First-principles data

Sn3Nb7O20 (C2/c) by r2SCAN → volume per atom 12.9 A^3/atom
Sc2ZrTe4 (P21/m) by PBEsol → volume per atom 26.7 A^3/atom
Ga2WN4 (R-3), spin-unpolarized by r2SCAN → volume per atom 13.8 A^3/atom
Hf3TaWSi3N (P-6c2) by r2SCAN → volume per atom 15.0 A^3/atom
KWO3 (P63/mmc) by r2SCAN → volume per atom 13.0 A^3/atom
Lu2SCl4 (C2/c) by r2SCAN → volume per atom 33.3 A^3/atom
CuScTi12O26 (C2/m) by r2SCAN+U → volume per atom 11.5 A^3/atom
Fe2P-type Pt2Ge (P-62m), no spin by r2SCAN → volume per atom 15.5 A^3/atom
Zr12Sn2WTcO32 (Fmm2) by r2SCAN → volume per atom 11.2 A^3/atom
BaCa7N4 (P21/m) by LDA → volume per atom 22.4 A^3/atom
Cs2GeTe3 (C2/m) by HSE06 → volume per atom 48.3 A^3/atom
CdZnIn4Se4S4 (F-43m) by r2SCAN → volume per atom 24.1 A^3/atom
Ba31O30(OH)Br (I4mm) by r2SCAN → volume per atom 21.5 A^3/atom
CsCuHg2Si2Te6 (P-1) by r2SCAN+rVV10 → volume per atom 35.3 A^3/atom
orthorhombic Ag2SO4 (Fddd) by r2SCAN+rVV10 → volume per atom 13.4 A^3/atom [measured: volume = 13.40 Å³/atom (diffraction)]
Sr16Bi8AuSc7O48 (P-1) by r2SCANh → volume per atom 13.8 A^3/atom
olivine-type Mg2SnS4 by r2SCAN → volume per atom 21.8 A^3/atom
La4Gd12Al16O47 (Pm) by r2SCAN → volume per atom 10.6 A^3/atom
Hf2Ru5Ga2 (P-3m1) by r2SCAN → volume per atom 15.1 A^3/atom
Ca3Mg2Se5 (I-4) by r2SCAN+rVV10 → volume per atom 23.6 A^3/atom
Ag2GeS3 (Cmc21) by HSE06 → volume per atom 22.7 A^3/atom [measured: volume = 22.06 Å³/atom (diffraction)]
marcasite-type copper diselenide by r2SCAN → volume per atom 19.5 A^3/atom [measured: volume = 19.43 Å³/atom (diffraction)]
ScGaO3 (P63/mmc) by HSE06 → volume per atom 11.0 A^3/atom
Tl3Nb2Se4 (R3m) by r2SCAN+rVV10 → volume per atom 24.1 A^3/atom
TeSO6 (P21) by r2SCAN+D4 → volume per atom 12.6 A^3/atom
Sr14Sn3As12 (R3) by r2SCAN+rVV10 → volume per atom 29.3 A^3/atom
Y3NiSi3 (Imm2) by r2SCAN → volume per atom 20.4 A^3/atom
Ca2Sm3Pt3 (P63/mcm) by r2SCAN → volume per atom 24.7 A^3/atom
Cs2MgGeS4 (P42/nnm) by HSE06+D3 → volume per atom 26.0 A^3/atom
HgZn2Se3 (Cc) by r2SCAN+rVV10 → volume per atom 24.4 A^3/atom
NaCu3Sn2O6 (C2/m) by HSEsol → volume per atom 12.9 A^3/atom
NiHfS2 (P3m1) by r2SCAN → volume per atom 16.7 A^3/atom